Simulation summary

Q: What does vdW-DF give for HfTiC [R3m] (remark: doubtful: it includes the strain energy of another functional's geometry)?
A: The enthalpy of formation is -0.7 eV/atom.

Q: What does PW91 give for Cr3CN2 [P-3m1] (remark: doubtful: it includes the strain energy of another functional's geometry)?
A: The enthalpy of formation is -0.4 eV/atom.

Q: What does PBE+U give for Rb4MnNi2O6 [C2/m]?
A: The enthalpy of formation is -1.4 eV/atom.

Q: What does optB88-vdW give for Ta4VC5 [R-3m] (remark: doubtful: it includes the strain energy of another functional's geometry)?
A: The enthalpy of formation is -0.7 eV/atom.

Task: estimate the r2SCAN+D3(BJ) result for copper gallium oxide (CuGaO2) [P4mm] (remark: doubtful: it includes the strain energy of another functional's geometry).
Answer: enthalpy of formation -0.8 eV/atom

Task: estimate the DFT-PBE result for nickel monosilicide (NiSi) [P63/mmc].
Answer: enthalpy of formation -0.4 eV/atom
Measurements on NiSi (Pnma) find a formation enthalpy of -86.3 kJ/mol.

Q: What does DFT-PBE give for CuZn5O6 [P31m]?
A: The enthalpy of formation is -1.2 eV/atom.

Q: What does DFT-PBE give for TiNbN2 [P2/m]?
A: The enthalpy of formation is -1.4 eV/atom.

Q: What does DFT-PBE give for LaZnSbSe [P4/nmm]?
A: The enthalpy of formation is -0.9 eV/atom.

Task: estimate the DFT (LDA) result for Ga5InN6 [P3m1] (remark: doubtful: it includes the strain energy of another functional's geometry).
Answer: enthalpy of formation -0.8 eV/atom

Q: What does PET-MAD-S 1.6 (machine-learned potential) give for Ag2AuBi [F-43m]?
A: The enthalpy of formation is 0.1 eV/atom.

Q: What does DFT-PBEsol give for PbSrTi2O6 [Fm-3m]?
A: The enthalpy of formation is -2.8 eV/atom.

Task: estimate the r2SCAN+D4 result for CsCaBr2I [Pmma].
Answer: enthalpy of formation -2.3 eV/atom

Q: What does SevenNet-0 (machine-learned potential) give for TaTi3N4 [Pmm2]?
A: The enthalpy of formation is -1.4 eV/atom.

Q: What does DFT-PBE give for Nb6Mn8Ni8Si7 [Fm-3m]?
A: The enthalpy of formation is -0.5 eV/atom.

Q: What does DFT (LDA) give for MoWNi [P3m1] (remark: doubtful: it includes the strain energy of another functional's geometry)?
A: The enthalpy of formation is 0.3 eV/atom.

Task: estimate the DFT-PBEsol result for Li2Y [Fd-3m].
Answer: enthalpy of formation 0.1 eV/atom

Q: What does MACE-MPA-0 (machine-learned potential) give for Cs2RbTaS8 [I-42m]?
A: The enthalpy of formation is -0.8 eV/atom.

Task: estimate the SCAN result for AuIn [Pm-3m].
Answer: enthalpy of formation -0.1 eV/atom
Measurements on AuIn (phase not stated) find a formation enthalpy of -10.8 kcal/mol (298.15 K).

Q: What does MACE-MPA-0 (machine-learned potential) give for TaW3Si8 [C2/m]?
A: The enthalpy of formation is -0.4 eV/atom.

Task: estimate the PET-OMat-S (machine-learned potential) result for ordered Cd0.5Mg0.5Se [P3m1].
Answer: enthalpy of formation -0.9 eV/atom

Q: What does optB88-vdW give for Fe2PtPd [I4/mmm] (remark: doubtful: it includes the strain energy of another functional's geometry)?
A: The enthalpy of formation is -0.1 eV/atom.

Task: estimate the DFT-r2SCAN result for 2H-silicon carbide [P63mc] (starting from the wurtzite structure) (remark: doubtful: it includes the strain energy of another functional's geometry).
Answer: enthalpy of formation -0.4 eV/atom
In the lab, SiC (phase not stated) shows a formation enthalpy of -65.3 kJ/mol (298 K).

Q: What does DFT (LDA) give for A15-type V3Ge?
A: The enthalpy of formation is -0.4 eV/atom.
Measurements on it find a formation enthalpy of -141.2 kJ/mol (cubic, 298 K).